formula & symmetry & case & functional & result \\
\hline
B1 N3 Sr3 & P4/mmm, no. 123 & - & r2SCAN meta-GGA & cell volume per atom 17.6 Å³ per atom \\
vacancy-ordered double perovskite Rb₂ZrI₆ & Fm3̄m, no. 225 & - & r2SCAN+rVV10 & calculated band gap 1.94 eV \\
EuCu4As2 & R-3m & - & the Hubbard-I limit (on PBEsol, with multiplets scaled to measurement) & valence state of the f-block ion (Hubbard-I limit) 2 \\
phosphorus oxynitride & P3₂, no. 145 & - & r2SCAN meta-GGA & calculated min. direct gap 6.42 eV \\
Al2 Ba1 & P4/nmm, no. 129 & (001) facet & r2SCAN meta-GGA & work function φ 2.12 eV \\
Ca3Cu2Si2 & P-3m1 & - & r2SCAN meta-GGA & ρ_calc 2.87 g cm⁻³; energy relative to the most stable decomposition products 19 meV/atom; cohesive energy of the solid 3.75 eV per atom; electronic DOS g(EF) 0.40 per eV per atom \\
Cs1 La1 O2 & P3̄m1, no. 164 & - & r2SCAN meta-GGA & cell volume per atom 22.6 Å³ per atom \\
P1 Ru4 Si1 & Pmc2₁, no. 26 & - & r2SCAN meta-GGA & ρ_calc 9.71 g cm⁻³; energy relative to the most stable decomposition products 26 meV/atom; cohesive energy of the solid 5.97 eV per atom; electronic DOS g(EF) 0.70 per eV per atom \\